C6H7N3 (No. 14) was studied in r2SCAN+rVV10, where its gap slope with pressure equals -67.4 meV/GPa, its calculated gap slope with log volume equals 0.80 eV, its calculated least direct gap slope with log volume equals 0.57 eV and its hydrostatic bulk modulus equals 11.8 GPa.
Bi2AgSe3F (No. 11) was studied in DFT (r2SCAN), where its gap slope with pressure equals 4.5 meV/GPa, its calculated gap slope with log volume equals -0.26 eV, its calculated least direct gap slope with log volume equals -1.18 eV and its hydrostatic bulk modulus equals 58.1 GPa.
Within r2SCAN+rVV10, iodargyrite (silver monoiodide) is found to have a gap slope with pressure of -0.3 meV/GPa, a calculated gap slope with log volume of 0.01 eV, a calculated least direct gap slope with log volume of 0.01 eV and a hydrostatic bulk modulus of 32.0 GPa. As measured, it has a bulk modulus of 24 GPa (B4, 295 K).
Within r2SCAN+rVV10, C18H10CuN4O4 (No. 2) is found to have a gap slope with pressure of 2.8 meV/GPa, a calculated gap slope with log volume of -0.05 eV and a hydrostatic bulk modulus of 18.6 GPa.
C18H6Ag2N14 (No. 14) was studied in r2SCAN+rVV10, where its gap slope with pressure equals 20.7 meV/GPa, its calculated gap slope with log volume equals -0.31 eV, its calculated least direct gap slope with log volume equals -0.22 eV and its hydrostatic bulk modulus equals 15.0 GPa.
Within DFT (r2SCAN), iron diboride (No. 62) is found to have a gap slope with pressure of -0.1 meV/GPa, a calculated gap slope with log volume of 0.02 eV, a calculated least direct gap slope with log volume of -0.59 eV and a hydrostatic bulk modulus of 325 GPa.
Ga4HgP4Se (No. 160) was studied in DFT (r2SCAN), where its gap slope with pressure equals 72.6 meV/GPa, its calculated gap slope with log volume equals -5.73 eV, its calculated least direct gap slope with log volume equals -5.73 eV and its hydrostatic bulk modulus equals 78.9 GPa.
TmO2H2Cl (No. 62) was studied in r2SCAN+rVV10 (remark: 4f levels left out), where its gap slope with pressure equals -1.5 meV/GPa, its calculated gap slope with log volume equals 0.09 eV, its calculated least direct gap slope with log volume equals 0.09 eV and its hydrostatic bulk modulus equals 62.2 GPa.
Within r2SCAN+rVV10, C14H14CdO8 (No. 2) is found to have a gap slope with pressure of -107 meV/GPa, a calculated gap slope with log volume of 2.05 eV, a calculated least direct gap slope with log volume of 1.38 eV and a hydrostatic bulk modulus of 19.2 GPa.
Ti4FeMgO10 (No. 38) was studied in r2SCAN+U, where its gap slope with pressure equals -5.1 meV/GPa, its calculated gap slope with log volume equals 0.91 eV, its calculated least direct gap slope with log volume equals 0.78 eV, its log moment slope with log volume equals 0.00 and its hydrostatic bulk modulus equals 179 GPa.
NaAuI4O12 (No. 1) was studied in DFT (r2SCAN), where its gap slope with pressure equals -3.8 meV/GPa, its calculated gap slope with log volume equals 0.08 eV, its calculated least direct gap slope with log volume equals -0.17 eV and its hydrostatic bulk modulus equals 21.0 GPa.
Within DFT (r2SCAN), GdLuS3 (Cmcm) is found to have a gap slope with pressure of -34.6 meV/GPa, a calculated gap slope with log volume of 2.88 eV, a calculated least direct gap slope with log volume of 2.25 eV, a log moment slope with log volume of 0.01 and a hydrostatic bulk modulus of 83.2 GPa.
LiGdSeS (R3m) was studied in DFT (r2SCAN), where its gap slope with pressure equals -87.6 meV/GPa, its calculated gap slope with log volume equals 3.87 eV, its calculated least direct gap slope with log volume equals 4.28 eV, its log moment slope with log volume equals 0.01 and its hydrostatic bulk modulus equals 44.2 GPa.
Within r2SCAN+U, CoRh2GeO6 (R3) is found to have a gap slope with pressure of 13.4 meV/GPa, a calculated gap slope with log volume of -3.03 eV, a calculated least direct gap slope with log volume of -2.62 eV, a log moment slope with log volume of 0.00 and a hydrostatic bulk modulus of 226 GPa.
Pb2B2S5 (P41212) was studied in DFT (r2SCAN), where its gap slope with pressure equals -11.3 meV/GPa, its calculated gap slope with log volume equals 0.47 eV, its calculated least direct gap slope with log volume equals -0.29 eV and its hydrostatic bulk modulus equals 41.4 GPa.
SnVF4 (C2/c) was studied in r2SCAN+U, where its gap slope with pressure equals 10.1 meV/GPa, its calculated gap slope with log volume equals -0.58 eV, its calculated least direct gap slope with log volume equals -0.82 eV, its log moment slope with log volume equals 0.04 and its hydrostatic bulk modulus equals 57.8 GPa.
Within r2SCAN+rVV10, Cu2Cs3Br5 (No. 62) is found to have a gap slope with pressure of 177 meV/GPa, a calculated gap slope with log volume of -2.78 eV, a calculated least direct gap slope with log volume of -2.83 eV and a hydrostatic bulk modulus of 15.7 GPa.
CoNb2(P2O7)3 (P21/c) was studied in r2SCAN+U, where its gap slope with pressure equals -13.4 meV/GPa, its calculated gap slope with log volume equals 0.45 eV, its calculated least direct gap slope with log volume equals 0.38 eV, its log moment slope with log volume equals -0.01 and its hydrostatic bulk modulus equals 33.9 GPa.
KVO6S (No. 19) was studied in DFT (r2SCAN), where its gap slope with pressure equals 72.5 meV/GPa, its calculated gap slope with log volume equals -1.99 eV, its calculated least direct gap slope with log volume equals -2.24 eV and its hydrostatic bulk modulus equals 27.5 GPa.
Within DFT (r2SCAN), SnP3O9 (No. 188) is found to have a gap slope with pressure of -36.7 meV/GPa, a calculated gap slope with log volume of 0.90 eV, a calculated least direct gap slope with log volume of 0.93 eV, a log moment slope with log volume of 1.37 and a hydrostatic bulk modulus of 24.6 GPa.
Within r2SCAN+rVV10, molybdenum(IV) telluride (No. 186) is found to have a gap slope with pressure of -108 meV/GPa, a calculated gap slope with log volume of 3.22 eV, a calculated least direct gap slope with log volume of -0.32 eV and a hydrostatic bulk modulus of 29.9 GPa. Experimentally, MoTe2 (P63/mmc) has a bulk modulus of 39.4 GPa (by x-ray diffraction under pressure, on a powder).
Within r2SCAN+rVV10, C16H15CdClN2O2S (No. 2) is found to have a gap slope with pressure of -109 meV/GPa, a calculated gap slope with log volume of 1.34 eV, a calculated least direct gap slope with log volume of 1.10 eV and a hydrostatic bulk modulus of 12.3 GPa.
Within r2SCAN+U+rVV10, VLiCs2Cl6 (No. 164) is found to have a gap slope with pressure of -25.8 meV/GPa, a calculated gap slope with log volume of 0.51 eV, a calculated least direct gap slope with log volume of 0.48 eV, a log moment slope with log volume of 0.03 and a hydrostatic bulk modulus of 19.7 GPa.
Within r2SCAN+rVV10, In2SiSeS2 (No. 12) is found to have a gap slope with pressure of -162 meV/GPa, a calculated gap slope with log volume of 3.48 eV, a calculated least direct gap slope with log volume of 3.42 eV and a hydrostatic bulk modulus of 21.4 GPa.
Within r2SCAN+U+rVV10, FeCO7S (No. 2) is found to have a gap slope with pressure of -34.0 meV/GPa, a calculated gap slope with log volume of 0.83 eV, a calculated least direct gap slope with log volume of 0.81 eV, a log moment slope with log volume of 0.04 and a hydrostatic bulk modulus of 24.3 GPa.
CsSbS6 (No. 14) was studied in r2SCAN+rVV10, where its gap slope with pressure equals -186 meV/GPa, its calculated gap slope with log volume equals 2.73 eV and its hydrostatic bulk modulus equals 14.7 GPa.
Within r2SCAN+U, WYO4 (No. 65) is found to have a gap slope with pressure of -2.3 meV/GPa, a calculated gap slope with log volume of 0.44 eV, a calculated least direct gap slope with log volume of 0.05 eV, a log moment slope with log volume of 0.18 and a hydrostatic bulk modulus of 190 GPa.
RhGaO3 (No. 148) was studied in DFT (r2SCAN), where its gap slope with pressure equals 14.1 meV/GPa, its calculated gap slope with log volume equals -3.31 eV, its calculated least direct gap slope with log volume equals -3.35 eV and its hydrostatic bulk modulus equals 235 GPa.
ZnB4O7 (Cmcm) was studied in DFT (r2SCAN), where its gap slope with pressure equals 42.8 meV/GPa, its calculated gap slope with log volume equals -10.1 eV, its calculated least direct gap slope with log volume equals -10.5 eV and its hydrostatic bulk modulus equals 237 GPa.
Within r2SCAN+rVV10, C9H9N3O4 (No. 2) is found to have a gap slope with pressure of -119 meV/GPa, a calculated gap slope with log volume of 1.70 eV, a calculated least direct gap slope with log volume of 1.00 eV and a hydrostatic bulk modulus of 14.4 GPa.
Within DFT (r2SCAN), dicalcium magnesium disilicate (No. 14) is found to have a gap slope with pressure of 77.1 meV/GPa, a calculated gap slope with log volume of -4.73 eV, a calculated least direct gap slope with log volume of -4.73 eV and a hydrostatic bulk modulus of 61.4 GPa. Experiment gives Ca2MgSi2O7 (akermanite, normal (N) structure) a bulk modulus of 93.5 GPa (zero-pressure value from Birch-Murnaghan fit to high-pressure N structure, K' = 4, synchrotron powder diffraction).
Within r2SCAN+rVV10, ikaite (CaCO3·6H2O) is found to have a gap slope with pressure of 173 meV/GPa, a calculated gap slope with log volume of -6.55 eV, a calculated least direct gap slope with log volume of -6.69 eV and a hydrostatic bulk modulus of 37.8 GPa.